Simulation summary

Compound; Space group; Case; Theory; Energy of formation [eV/atom]; measured
Sr3In2(AsO4)4; #14; -; HSE06; -1.95; -
Tm4Co2Cd3; #10; -; r²SCAN; -0.31; -
Y2Co15Ga2; R-3m; -; r²SCAN; -0.09; -
TiAs4O12; #60; -; r²SCAN; -1.54; -
NaZr2N3O12; #167; NSP calculation; HSE06; -1.13; -
BiCo2O6; #162; -; r2SCAN+rVV10; -1.16; -
Li3Pd13; #38; -; r²SCAN; -0.18; -
MgZnS2; P-4m2; -; r2SCAN+rVV10; -1.29; -
Mg24Ni7MnO32; #221; -; r2SCAN+U; -2.63; -
Ba5Bi2O2; #62; -; r²SCAN; -1.91; -
Sr2ZnS3; #62; -; r2SCAN+rVV10; -1.96; -
Sr2PdZn; Amm2; -; r²SCAN; -0.46; -
andalusite (Al2SiO5); -; -; r²SCAN; -3.21; formation enthalpy -2592 kJ/mol, or -3.358 eV/atom (298 K, NIST-JANAF thermochemical tables)
Zr3TiO8; #1; -; r2SCAN+rVV10; -3.68; -
Ti2ZnO; Cmcm; -; r²SCAN; -1.47; -
Sc5Rh2; #194; -; r²SCAN; -0.60; -